Task: estimate the DFT-PBE result for Y3Co2Si3 in Cmcm.
Answer: mean atomic volume 18 A^3/atom

Task: estimate the DFT-PBE result for MgCr4S8 in R3m.
Answer: mean atomic volume 18 A^3/atom

Q: What does rSCAN give for fluorite MgF2 in Fm-3m (-2% uniaxial strain along [110])?
A: The mean atomic volume is 10 A^3/atom.
As measured, unstrained MgF2 (P42/mnm) has a volume of 10.87 Å³/atom (diffraction).

Q: What does MACE-MPA-0 (machine-learned potential) give for As1 Pd1 Re1 in P-62m (remark: doubtful: it relaxed to a cell whose proportions differ from the given one's by over 8%)?
A: The mean atomic volume is 15 A^3/atom.

Task: estimate the SevenNet-l3i5 (machine-learned potential) result for Al1 Ga1 In2 S6 in R3.
Answer: mean atomic volume 21 A^3/atom

Task: estimate the DFT-PBEsol result for Li1 Na3 S4 in P-3m1 (biaxially strained by -2.4% in the (0001) plane).
Answer: mean atomic volume 19 A^3/atom

Q: What does DFT-r2SCAN give for body-centered cubic silver?
A: The mean atomic volume is 17 A^3/atom.
In experiments on Ag (Fm-3m), the volume is 16.87 Å³/atom (diffraction).

Q: What does PET-OMat-S (machine-learned potential) give for Ag3 Ni3 Sn2 in P-4m2?
A: The mean atomic volume is 16 A^3/atom.

Q: What does DFT-PBE give for Ge3 N8 Si3 in R-3m (biaxially strained by +0.5% in the (0001) plane)?
A: The mean atomic volume is 9 A^3/atom.

Task: estimate the DFT-PBEsol result for Cu1 Hf1 Zr1 in I4mm.
Answer: mean atomic volume 18 A^3/atom

Q: What does DFT (LDA) give for Bi1 Cd1 Sb1 Sn1 in Pmm2 (biaxially strained by -1% in the (100) plane) (remark: doubtful: it relaxed to a cell whose proportions differ from the given one's by over 8%)?
A: The mean atomic volume is 27 A^3/atom.

Q: What does SevenNet-0 (machine-learned potential) give for tetragonal rutile vanadium dioxide (remark: doubtful: it relaxed to a cell whose proportions differ from the given one's by over 8%)?
A: The mean atomic volume is 10 A^3/atom.
Experimentally, it has a volume of 9.77 Å³/atom (diffraction).

Q: What does rigid-ion Morse (force field) give for O8 Si1 Sn3 in P2/m (P = 10 GPa)?
A: The mean atomic volume is 11 A^3/atom.

Task: estimate the DFT-PBE result for Cr1 Mn2 N1 Sc1 in P4/mmm (remark: doubtful).
Answer: mean atomic volume 12 A^3/atom

Q: What does DFT (LDA) give for Cu2 Ga1 In1 O4 in P-3m1?
A: The mean atomic volume is 12 A^3/atom.

Task: estimate the DFT-PBEsol result for Al5 Ga1 P6 in Cm (uniaxially strained by -1.6% along [010]).
Answer: mean atomic volume 20 A^3/atom

Q: What does PET-OMAD-S (machine-learned potential) give for Rb3BrI2 in P4/mmm?
A: The mean atomic volume is 39 A^3/atom.

Task: estimate the DFT-PBEsol result for Bi2 Li1 O6 Rb1 in R3.
Answer: mean atomic volume 14 A^3/atom

Task: estimate the SevenNet-0 (machine-learned potential) result for layered perovskite strontium orthotitanate.
Answer: mean atomic volume 14 A^3/atom
Experimentally, Sr2TiO4 (I4/mmm) has a volume of 13.58 Å³/atom (diffraction).

Task: estimate the DFT-PBEsol result for gold.
Answer: mean atomic volume 17 A^3/atom
Experimentally, Au (Fm-3m) has a volume of 16.88 Å³/atom (293 K, diffraction).

Task: estimate the PBE+D3 result for As1 In2 Sb1 in P3m1.
Answer: mean atomic volume 33 A^3/atom

Task: estimate the PBE+D3(BJ) result for Mo3 Re1 S8 in P-6m2 (biaxially strained by -2.4% in the (0001) plane).
Answer: mean atomic volume 17 A^3/atom

Q: What does DFT-PBE give for As2 Cu1 Mn3 in Pnma?
A: The mean atomic volume is 14 A^3/atom.

Task: estimate the DFT-PBEsol result for Ru1 Si2 in Fm-3m.
Answer: mean atomic volume 15 A^3/atom